elemental tin (Sn) in Fm-3m, No. 225, uniaxial strain ∥ [111]: -1.2%; DFT (LDA) (remark: doubtful: the k-mesh, or the interpolation on it, may be too coarse); atomic volume: 26.1 Å³/atom [experimental value: unstrained Sn (I41/amd): volume 27.05 Å³/atom (diffraction)]
Cr$_3$AlN in Pm-3m, No. 221; DFT (LDA); ΔE$_f$: -0.51 eV atom⁻¹
cesium trichlorotitanate(III) (CsTiCl$_3$) in P6$_3$/mmc, No. 194; RPBE (remark: doubtful); maximum local spin moment: 0.819 μ_B
titanium orthosilicate (TiSiO$_4$) in Cmmm, No. 65; rigid-ion Morse (force field); shear modulus (VRH average): 128.7 GPa; Hill-averaged Young's modulus: 332.8 GPa; ν$_H$: 0.293; isotropic aggregate V$_P$: 10.31 km s⁻¹; isotropic aggregate V$_S$: 5.579 km s⁻¹; θ$_D$ from elastic constants: 879.3 K
HfZr$_3$S$_8$ in P-43m, No. 215; DFT-PBEsol; ΔE$_f$: -1.41 eV atom⁻¹
aluminum orthotantalate (AlTaO$_4$) in C2/c, No. 15, (001) in-plane biaxial strain of +0.75%; DFT-PBEsol (remark: doubtful); electron band mass: 2.72 mₑ
Cd$_2$SSe in Pm, No. 6, uniaxial strain ∥ [100]: -0.5%; PET-MAD-S 1.6 (machine-learned potential); energy difference ΔE with respect to the unstrained lattice: 0.096 meV atom⁻¹; uniaxial normal stress (compression negative): -0.228 GPa
WMo$_3$N$_4$ in P-6m2, No. 187; PET-OMAD-S (machine-learned potential); lowest optical phonon frequency at Γ (imaginary shown as negative): 113.5 1/cm
Pb2SnTiO6 in Fm-3m, at 4.5 GPa; DFT-HSE06; theoretical minimum vertical band gap: 4.288 eV
baddeleyite (zirconium oxide), (010) in-plane biaxial strain of +1.6%; rev-vdW-DF2 (remark: doubtful); electron band mass: 2.98 mₑ
SnGeSTe in R3m, No. 160; HSE06@PBE; theoretical bandgap energy: 0.17 eV
Cr$_2$Nb$_3$N$_5$ in P-6m2, No. 187; DFT-PBE (remark: doubtful: it includes the strain energy of another functional's geometry); ΔE$_f$: -0.99 eV atom⁻¹
GeSnS3Se in P3m1; r2SCAN+rVV10; ΔE$_f$: -0.38 eV atom⁻¹
LiFe$_6$Ga$_4$ in R-3m, No. 166, (0001) in-plane biaxial strain of -1.5%; DFT-PBE; net magnetic moment μ: 1.07 μ_B/atom
VPt$_3$Se$_8$ in P-3m1, No. 164, uniaxial strain ∥ [1-100]: -1%; PBE+D3(BJ); mean transverse normal strain: 0.375 %
yttrium triiodide (YI$_3$) in P-31m, No. 162; rev-vdW-DF2; atomic volume: 42.3 Å³/atom [experimental value: YI3 (R-3): volume 42.23 Å³/atom (293 K, diffraction)]
GeSiO$_4$ in C2, No. 5; DFT-PBE; atomic volume: 16.1 Å³/atom
caesium silver bismuth chloride double perovskite in Fm-3m, No. 225; MACE-MPA-0 (machine-learned potential); atomic volume: 33.3 Å³/atom [experimental value: volume 31.43 Å³/atom (293 K, diffraction)]
ScAl$_3$N$_4$ in P-43m, No. 215, in the unit cell of GaAl$_3$N$_4$; DFT-PBE; static ε$_r$: 9.5 [experimental value: Sc0.25Al0.75N (alloy, wurtzite, P63mc): static permittivity 22 (film, along c, 300 K, capacitance-voltage)]
BST 50/50 (BaSrTi$_2$O$_6$) in Cm, No. 8, +1.6% equibiaxial strain in (010), other strain components zero; MACE-MPA-0 (machine-learned potential); energy difference ΔE with respect to the unstrained lattice: 5.329 meV atom⁻¹; half-trace of the in-plane stress tensor (compression negative): 3.895 GPa
Zr$_3$Fe$_3$B in Fd-3m, No. 227; DFT-PBE; maximum local spin moment: 2.250 μ_B
laitakarite (Bi$_4$Se$_3$); PW91; theoretical bandgap energy: 0.00 eV
CuPt-ordered GaAlAs2 in R3m, -1.5% uniaxial strain along [0001]; DFT (LDA); a-axis lattice constant: 3.998 Å; unit-cell parameter c: 19.22 Å; ρ: 4.616 g/cm3; average nearest-neighbor distance: 2.423 Å; minimum first-shell coordination distance d$_{min}$ of Ga: 2.425 Å; longest Ga–neighbour distance in the first coordination sphere: 2.441 Å
SiPI in Ima2, No. 46; PBE+D3(BJ) (remark: without LO-TO splitting); highest Γ-point phonon frequency: 569 1/cm
SnSb2S2Te2, sheet, -0.5% biaxial strain in its plane; HSE06@PBE (remark: doubtful); EA: 4.03 eV
Sc$_3$AlB$_2$N$_6$ in Cm, No. 8, in the unit cell of Ga$_3$AlB$_2$N$_6$; rev-vdW-DF2; electron band mass: 1.60 mₑ
Zn8S7Se in P3m1, +3% uniaxial strain along [0001], other dimensions held; DFT (LDA); average nearest-neighbor distance: 2.323 Å; minimum first-shell coordination distance d$_{min}$ of Se: 2.383 Å; longest Se–neighbour distance in the first coordination sphere: 2.450 Å
rhombohedral tetraaluminium tricarbide in R-3m, No. 166, (11-20) in-plane biaxial strain of +3.6%; DFT-PBEsol (remark: without LO-TO splitting); highest Γ-point phonon frequency: 771 1/cm [experimental value: unstrained Al4C3 (R-3m): highest zone-centre phonon 864.4 cm⁻¹ (powder, Raman)]
V$_4$Co$_4$N in Imm2, No. 44; PET-OMat-S (machine-learned potential); atomic volume: 11.2 Å³/atom
columbium (Nb) in Im-3m, No. 229; optB88-vdW; bulk modulus: 177 GPa [experimental value: bulk modulus 170 GPa (bcc)]
NaCl-type strontium monoxide; PBE+D3; atomic volume: 17.2 Å³/atom [experimental value: volume 17.01 Å³/atom (diffraction)]
YSc4N5 in C2/m; DFT-r2SCAN; a-axis lattice constant: 10.77 Å; lattice constant b: 3.246 Å; unit-cell parameter c: 7.967 Å; ρ: 4.639 g/cm3; average nearest-neighbor distance: 2.236 Å; interaxial angle β in the conventional cell: 119.5 degrees